DFT results

Crystal & Space group & Case & Method & Remark & Result & experiment \\
\hline
RuSi2 & Fm-3m & - & r²SCAN & - & density of states at the Fermi level 0.776 states/eV per atom; mean Fermi velocity 5.675 10⁵ m/s & - \\
W2MoO9 & No. 65 & +0.8% equibiaxial strain in (001) & PET-OMAD-S (machine-learned potential) & - & energy relative to the unstrained cell 2.590 meV/atom; mean in-plane stress, positive in tension 3.422 GPa & - \\
AlBNAs & No. 156 & - & GGA-PBEsol & without LO-TO splitting & highest zone-center phonon frequency 859 cm-1 & - \\
osbornite (TiN) & - & - & r²SCAN & - & elastic constant C44 180.6 GPa & C44 = 170 GPa (cubic) \\
GeSi5C6 & No. 156 & uniaxially strained by +3% along [11-20], zero transverse strain & GGA-PBE & - & computed smallest direct gap 3.230 eV & - \\
Na2Si2O5 & No. 37 & +1% equibiaxial strain in (001) & MACE-MPA-0 (machine-learned potential) & - & energy relative to the unstrained cell 1.292 meV/atom; mean in-plane stress, positive in tension 1.421 GPa & - \\
GeBi4Te7 & No. 164 & under 3 GPa & HSE06@PBE & doubtful: the step to a band edge, which was taken from another method's bands, may not hold here & computed smallest direct gap 0.479 eV & GeBi4Te7 (P-3m1) at ambient pressure: band gap = 0.21 eV (powder, temperature dependence of resistivity in the intrinsic region) \\
CuAu-I ordered InGaAs2 & P-4m2 & - & vdW-DF2 & - & formation energy -0.3 eV/atom & - \\
NaLaAl2As2 & No. 6 & - & PET-OMAD-S (machine-learned potential) & - & bulk modulus 44 GPa & - \\
YGaO3 & No. 140 & under 9 GPa & PET-MAD-S 1.6 (machine-learned potential) & - & volume 10 Å³/atom & - \\
InGaN2 & P3m1 & -1% biaxial strain in the (0001) plane & SevenNet-l3i5 (machine-learned potential) & - & lowest optical phonon at the zone centre (negative if imaginary) 107.7 cm⁻¹ & - \\
B2 CoHf & - & - & GGA-PBEsol & not the ground state; without LO-TO splitting & highest zone-center phonon frequency 170 cm-1 & - \\